Calculated properties

Within PW91, MnVO4 [Cmmm] is found to have a near-Fermi-level density of states (DOS, window half-width ≈ 0.2 eV) of 0.474 states/eV per atom, a spin polarisation of the electronic states near the Fermi level of -20.00 % and a maximum local spin moment of 2.601 μB.
RuPtNi2Al8 [C2] was studied in SCAN, where its theoretical electronic band gap equals 0.00 eV.
An atomically thin sheet of MoZrTaS6 was studied in HSE06, where its magnetization M equals 0.33 Bohr magnetons per atom.
SnSiGe2 [P3m1] ((0001) biaxial strain, ε = +1%) was studied in PET-OMAD-S (machine-learned potential), where its frequency of the lowest Γ-point optical mode (negative values denote imaginary frequencies) equals 52.24 cm^-1.
Within PBEsol, MoNiSi [F-43m] is found to have a frequency of the lowest Γ-point optical mode (negative values denote imaginary frequencies) of 245.4 cm^-1.
Within PBEsol, D03 Fe3Al is found to have a formation energy of -0.20 eV atom⁻¹. In the lab, Fe3Al (Fm-3m) shows a formation enthalpy of -78 kJ/mol (assessed experimental data).
Within HSE06@PBE, KMgSb [P4/nmm] (under biaxial strain of -3% in the (001) plane, other dimensions fixed) is found to have a theoretical smallest valence-to-conduction band gap at the same k-point of 2.016 eV.
4H-SiC [P63mc] was studied in GW (G0W0 from PBE), where its theoretical electronic band gap equals 3.13 eV. In experiments on SiC (P63mc), the band gap is 3.26 eV (4H, indirect).